With LDA, we obtain for rhombohedral ordered ScIn0.5Ga0.5O3 (R3) a calculated min. direct gap of 3.819 eV. Calculations on tetragonal Ba3ZrPb2O9 (P4/mmm) with PBEsol yield an enthalpy of formation of -2.3 eV/atom. Calculations on wolframite-type ScTaO4 (P2/c) with MACE-MPA-0 (machine-learned potential) yield a bulk modulus K of 167 GPa. With optB88-vdW, we obtain for tetragonal YSc2In3N6 (I4mm) (remark: doubtful: it includes the strain energy of another functional's geometry) an enthalpy of formation of -0.9 eV/atom. Calculations on Ge3SiO8 (C2/m) (+0.75% uniaxial strain along [100]) with HSE06@PBE yield a calculated min. direct gap of 4.129 eV. Calculations on C2GeSi5 (Cmm2) with PBE yield an average DOS within approximately ±0.2 eV of the Fermi level of 0.105 states/eV per atom. With PBE, we obtain for tetragonal ordered Sc0.5Al0.5N (P4/mmm) a GH of 166.2 GPa, a Young's modulus (Voigt–Reuss–Hill average) of 395.8 GPa, an elastic stiffness coefficient c11 of 462.1 GPa, an elastic stiffness coefficient c12 of 50.82 GPa and an elastic stiffness coefficient c13 of 130.7 GPa. With PBEsol, we obtain for W3MoO12 (Pmm2) (+3% uniaxial strain along [010]) (remark: doubtful) a ΔE vs. the undeformed cell of 8.397 meV per atom. With PBEsol, we obtain for MnAu (C2/m) a smallest first-neighbour distance of gold of 2.728 Å and a distance from gold to the furthest atom in its first coordination sphere of 2.933 Å. Calculations on tetragonal ordered Ga0.8Al0.2N (I-4m2) (-0.75% isotropic strain within the (100) plane) with PBEsol yield a harmonic mean of the directional hole effective masses of 0.436 m_0, a ΔE vs. the undeformed cell of 1.534 meV per atom and an average of the two in-plane principal stresses (tension taken as positive) of -2.999 GPa. With LDA, we obtain for rhombohedral CdSnS3 (R3m) (ε_[1-100] = -1.5%, uniaxial) a calculated VBM–CBM gap of 0.0 eV. With PBE, we obtain for tetragonal YV4Si2 (P4_2/mnm) a largest single-site spin moment (m_max) of 0.000 Bohr magnetons. Calculations on orthorhombic ordered Sr0.5Ca0.5CO3 (Pmc2_1) (+1.5% isotropic strain within the (001) plane) with r²SCAN yield a CBM effective mass of 1.06 m_0. With PBEsol0, we obtain for In6SbAs2P3 (P31m) a calculated min. direct gap of 0.989 eV. Calculations on tetragonal HfVO4 (I-4m2) (FM ordering) with RPBE yield a magnetic moment of 0.2 μ_B/atom. Calculations on orthorhombic MgCdHF3 (Cmcm) (+1% isotropic strain within the (001) plane) with HSE06+D3(BJ) yield a calculated VBM–CBM gap of 6.0 eV. Calculations on orthorhombic ordered PtSn0.5Si0.5 (Pmn2_1) with PET-OMAD-S (machine-learned potential) yield an enthalpy of formation of -0.6 eV/atom. Calculations on rhombohedral MoSeTe (R3m) with optB88-vdW yield a harmonic mean of the directional hole effective masses of 1.160 m_0. Calculations on monoclinic YIn3Al2N6 (Cm) with PBE yield a mean distance between the indium site and the 6 closest atoms of 2.584 Å. With PBEsol, we obtain for IrPtCu (P3m1) (on the lattice of CoPtCu) an avg. NN distance rNN of 2.529 Å and a mean distance between the iridium site and the 12 closest atoms of 2.624 Å. Calculations on cotunnite-type CaH2 with vdW-DF-C09 yield a calculated VBM–CBM gap of 3.0 eV. Calculations on tetragonal SrSbSe2F (P4/nmm) (+2.4% isotropic strain within the (001) plane) with r2SCAN+D3(BJ) yield a volume of 24 Å³ per atom. With PBE, we obtain for TcN (Pm-3m) (at 3 GPa) a lattice constant a of 4.019 Å, a density of 8.586 g/cc, an avg. NN distance rNN of 2.010 Å, a smallest first-neighbour distance of technetium of 2.010 Å, a distance from technetium to the furthest atom in its first coordination sphere of 2.010 Å and a change in cell volume of -0.894 %. Calculations on Nb2O5 (I4/mmm) with SevenNet-0 (machine-learned potential) yield a volume of 20 Å³ per atom. Experimentally, Nb2O5 (C2/c) has a volume of 11.91 Å³/atom (diffraction).